First-principles data

As measured, LaSb (Fm-3m) has a bulk modulus of 71.5 GPa (powder, high-pressure X-ray diffraction). LDA predicts that B1 LaSb has a bulk modulus B of 61 GPa. r²SCAN gives Ca1 In5 Pd1 (space group P4/mmm) a bulk modulus B of 57 GPa. r²SCAN predicts that Hf4 Li1 N5 (space group I4/m) has a bulk modulus B of 245 GPa. r²SCAN predicts that Hf1 N2 Y1 (space group R-3m) has a bulk modulus B of 221 GPa.